Computed values

Measurements on undoped AlPO4 (phase not stated) find an optical gap of 8.1 eV. DFT-HSE06 gives a neutral interstitial Cu atom in AlPO₄ (space group I4̄, tetragonal) (-1.5% biaxial strain in the (001) plane, 48-atom supercell) (remark: doubtful) a calculated widest band gap in the vicinity of the Fermi level of 2.590 eV.
Experimentally, undoped AgGaO2 (3-layer polytype, R-3m) has a band gap of 2.5 eV (powder, diffuse reflectance). r²SCAN+rVV10 predicts that N replacing O in delafossite AgGaO₂ (space group R3̄m, rhombohedral) (substituted fraction x = 1/14) (remark: doubtful: the moment doesn't fit the electron count, so bands are partly filled on this k-mesh) has a calculated widest band gap in the vicinity of the Fermi level of 1.010 eV and a calculated HOMO-LUMO energy gap ΔEHL of 0.000 eV.
As measured, MgGeN2 (Pna21) has a band gap of 4.28 eV (film, optical transmittance). WC predicts that C substituting for N (site 2 of 2) in orthorhombic MgGeN2 (space group Pna21) (12.5% C) has a calculated widest band gap in the vicinity of the Fermi level of 1.857 eV and a calculated HOMO-LUMO energy gap ΔEHL of 0.519 eV.
DFT-PBEsol predicts that a neutral Al vacancy (site 4 of 10) in Al₁₀Sb₅PAs₄ (space group P1, triclinic) (40-atom supercell) has a calculated widest band gap in the vicinity of the Fermi level of 0.520 eV and a calculated HOMO-LUMO energy gap ΔEHL of 0.000 eV.
In the lab, CoTiO3 (R-3) shows a band gap of 2.28 eV. DFT-PBE predicts that CoTiO3 (space group R-3) has a calculated widest band gap in the vicinity of the Fermi level of 0.346 eV and a calculated HOMO-LUMO energy gap ΔEHL of 0.000 eV.
DFT-r2SCAN predicts that a neutral Cd-on-Te antisite defect in Mg₂Cd₂Se₃Te (space group Pmm2, orthorhombic) (32-atom supercell) has a calculated widest band gap in the vicinity of the Fermi level of 1.129 eV and a calculated HOMO-LUMO energy gap ΔEHL of 1.129 eV.
r²SCANh gives Pt replacing Li in Li₂PNO₆ (space group R32, rhombohedral) (x_Pt = 25%) (remark: doubtful: the moment doesn't fit the electron count, so bands are partly filled on this k-mesh) a calculated widest band gap in the vicinity of the Fermi level of 1.391 eV, a calculated HOMO-LUMO energy gap ΔEHL of 0.000 eV, a total spin moment per cell of 1.222 μ_B and a highest spin moment of any atom of 1.051 μ_B.
PW91 gives Sn replacing Ga in In₂GaAlO₆ (space group R3, rhombohedral) (substituted fraction x = 1/4) a calculated widest band gap in the vicinity of the Fermi level of 1.586 eV and a calculated HOMO-LUMO energy gap ΔEHL of 0.000 eV.
As measured, Al0.2In0.8P (P63mc) has a band gap of 1.8 eV (nanostructure, 300 K, broad cathodoluminescence peak assigned to the shell). DFT-PBEsol predicts that In₄AlP₅ (space group Cm, monoclinic) has a calculated widest band gap in the vicinity of the Fermi level of 0.894 eV and a calculated HOMO-LUMO energy gap ΔEHL of 0.894 eV.
When undoped InP (zincblende, F-43m) is measured, the band gap is 1.34 eV (298 K, direct). HSE06@PBE predicts that Sb replacing P in zinc-blende InP (substituted fraction x = 1/16) has a calculated widest band gap in the vicinity of the Fermi level of 0.930 eV and a calculated HOMO-LUMO energy gap ΔEHL of 0.930 eV.
Measurements on SnO2 (Pbcn) find a band gap of 3.74 eV (film, optical transmission). DFT-r2SCAN predicts that Sb replacing Sn in alpha-PbO2-type SnO₂ (space group Pbcn, orthorhombic) (substituted fraction x = 1/8) has a calculated widest band gap in the vicinity of the Fermi level of 1.546 eV and a calculated HOMO-LUMO energy gap ΔEHL of 0.000 eV.
optB88-vdW gives Sb replacing Mg (site 2 of 2) in Mg₃B₂S₆ (space group Pnnm, orthorhombic) (x_Sb = 16.7%) a calculated widest band gap in the vicinity of the Fermi level of 1.300 eV and a calculated HOMO-LUMO energy gap ΔEHL of 0.000 eV.
Experiment gives HfS2 (P-3m1) a band gap of 1.9 eV. HSE06@PBE predicts that 1T-HfS₂ has a calculated widest band gap in the vicinity of the Fermi level of 1.957 eV and a calculated HOMO-LUMO energy gap ΔEHL of 1.957 eV.
Measurements on Mg0.5Zn0.5O (alloy) find a band gap of 4.5 eV (film, metastable solid solution). DFT-PBEsol gives Li substituting for Mg (site 1 of 2) in MgZnO2 (space group Pmmm) (1 in 12) a calculated widest band gap in the vicinity of the Fermi level of 2.295 eV and a calculated HOMO-LUMO energy gap ΔEHL of 0.000 eV.
HSE06@PBE gives a neutral Se vacancy (next to 4 Cd) in Cd₄Zn₂S₃Se₃ (space group P3m1, trigonal) (36-atom supercell) a calculated widest band gap in the vicinity of the Fermi level of 1.694 eV and a calculated HOMO-LUMO energy gap ΔEHL of 1.694 eV.
PW91 gives Mg2Ga3AlO8 (space group Imm2) a calculated widest band gap in the vicinity of the Fermi level of 3.297 eV and a calculated HOMO-LUMO energy gap ΔEHL of 3.297 eV.
DFT-PBE gives a neutral As vacancy in Al₂PAs (space group Cm, monoclinic) (in-plane biaxial strain of -3.6%, (112̄0) orientation (pseudocubic {110}), 36-atom simulation cell) a calculated widest band gap in the vicinity of the Fermi level of 0.613 eV and a calculated HOMO-LUMO energy gap ΔEHL of 0.000 eV.
As measured, GeS (Pnma) has a band gap of 1.69 eV (orthorhombic layered alpha-GeS, 0 K, optical absorption). DFT (LDA) predicts that orthorhombic GeS (space group Pnma) has a calculated widest band gap in the vicinity of the Fermi level of 0.635 eV and a calculated HOMO-LUMO energy gap ΔEHL of 0.635 eV.
DFT-r2SCAN predicts that SnGeSeTe (space group Pm, monoclinic) has a calculated widest band gap in the vicinity of the Fermi level of 0.598 eV and a calculated HOMO-LUMO energy gap ΔEHL of 0.598 eV.
PBE+D4 gives InGa₃S₄ (space group P3m1, trigonal) a calculated widest band gap in the vicinity of the Fermi level of 1.237 eV and a calculated HOMO-LUMO energy gap ΔEHL of 1.237 eV.
When unstrained SiC (4H) is measured, the band gap is 3.2 eV (approximate value). DFT-PBE gives SiC (space group I4̄m2, tetragonal) (-1.2% biaxial strain in the (001) plane) a calculated widest band gap in the vicinity of the Fermi level of 1.250 eV and a calculated HOMO-LUMO energy gap ΔEHL of 1.250 eV.
As measured, undoped Cs2AgSbBr6 (double perovskite, Fm-3m) has a band gap of 1.64 eV (indirect). DFT-r2SCAN gives Te replacing Br in cubic Cs₂AgSbBr₆ (substituted fraction x = 1/18) (remark: doubtful: the cells may differ in a second way, such as a distortion that only some of them made, so their differences needn't come from the stated change) a calculated widest band gap in the vicinity of the Fermi level of 0.903 eV.
Experimentally, undoped LaCl3 (P63/m) has a band gap of 7.0 eV. r²SCANh gives a neutral interstitial O atom in hexagonal LaCl₃ (24-atom supercell) a calculated widest band gap in the vicinity of the Fermi level of 4.773 eV and a calculated HOMO-LUMO energy gap ΔEHL of 4.773 eV.
DFT-HSE06 predicts that a sheet of HfZrSeS3O2 (under -2% of biaxial strain in its plane) has a calculated widest band gap in the vicinity of the Fermi level of 1.951 eV and a calculated HOMO-LUMO energy gap ΔEHL of 1.951 eV.